{"compound": "BaZrN2", "space_group": "#129", "system": "+1.5% axial strain in the [001] direction", "method": "PET-OMAD-S (machine-learned potential)", "mean atomic volume [Å³/atom]": 18}
{"compound": "Sn3CuAu2", "space_group": "R-3c", "method": "WC", "mean atomic volume [Å³/atom]": 21}
{"compound": "Ba3Sr2CaPd3Ag3", "space_group": "#5", "system": "+2% (100) biaxial strain", "method": "PBEsol", "mean atomic volume [Å³/atom]": 30}
{"compound": "Cu2GeSe3", "space_group": "#43", "method": "PET-OMat-S (machine-learned potential)", "mean atomic volume [Å³/atom]": 22, "observed": "Cu2GeSe3 (Cc): volume 21.48 Å³/atom (293 K, diffraction)"}
{"compound": "Ga4Al3P3Sb4", "space_group": "#160", "system": "-1.6% (0001) biaxial strain", "method": "SevenNet-0 (machine-learned potential)", "mean atomic volume [Å³/atom]": 25}
{"compound": "BaCaHf2O6", "space_group": "Fm-3m", "method": "r2SCAN", "mean atomic volume [Å³/atom]": 14}
{"compound": "In3GaAs2Sb2", "space_group": "Pmm2", "method": "PET-OMat-S (machine-learned potential)", "mean atomic volume [Å³/atom]": 31}
{"compound": "LaHBrI", "space_group": "P-3m1", "method": "r2SCAN+D3(BJ)", "mean atomic volume [Å³/atom]": 28}
{"compound": "CrPd3", "space_group": "#139", "system": "pressure: 10 GPa", "method": "PET-OMat-S (machine-learned potential)", "mean atomic volume [Å³/atom]": 14}
{"compound": "Zn3TlFeO6", "space_group": "#160", "method": "r2SCAN", "remark": "doubtful", "mean atomic volume [Å³/atom]": 12}
{"compound": "Sr3PbO4", "space_group": "#221", "method": "HSE06", "mean atomic volume [Å³/atom]": 17}
{"compound": "HfTiRh6", "space_group": "#123", "method": "HSE06", "mean atomic volume [Å³/atom]": 14}
{"compound": "NbRu3O8", "space_group": "#12", "method": "SevenNet-l3i5 (machine-learned potential)", "mean atomic volume [Å³/atom]": 11}
{"compound": "Sc2ZrNiCu2Al3", "space_group": "#38", "method": "PBEsol", "mean atomic volume [Å³/atom]": 16}
{"compound": "Ba4PbSeI2", "space_group": "#10", "system": "-4.5% (001) biaxial strain", "method": "LAK", "mean atomic volume [Å³/atom]": 44}
{"compound": "ZrW2CrN2", "space_group": "#99", "method": "PBEsol", "mean atomic volume [Å³/atom]": 12}
{"compound": "Sb2Se2Te", "space_group": "#166", "system": "pressure: 2 GPa", "method": "PBEsol+D3(BJ)", "mean atomic volume [Å³/atom]": 26, "observed": "Sb2Se2Te (R3m) at ambient pressure: volume 28.79 Å³/atom (diffraction)"}
{"compound": "Y2S3", "space_group": "#164", "method": "PBEsol", "mean atomic volume [Å³/atom]": 23, "observed": "Y2S3 (P21/m): volume 23.57 Å³/atom (293 K, diffraction)"}
{"compound": "Rh2Cu7", "space_group": "P-31m", "method": "SevenNet-l3i5 (machine-learned potential)", "mean atomic volume [Å³/atom]": 13}
{"compound": "NbV4Rh", "space_group": "#216", "method": "r2SCAN", "mean atomic volume [Å³/atom]": 14}
{"compound": "TaW5Mo", "space_group": "#42", "system": "-4.5% (001) biaxial strain", "method": "PBEsol", "mean atomic volume [Å³/atom]": 15}
{"compound": "Y4Cu2ZnGa", "space_group": "#166", "method": "r2SCAN+rVV10", "mean atomic volume [Å³/atom]": 22}
{"compound": "C4H12Si", "space_group": "Pnma", "method": "PET-OMat-S+D3(BJ) (machine-learned potential)", "mean atomic volume [Å³/atom]": 9}
{"compound": "Sc6PtTe2", "space_group": "#189", "method": "r2SCAN", "mean atomic volume [Å³/atom]": 22}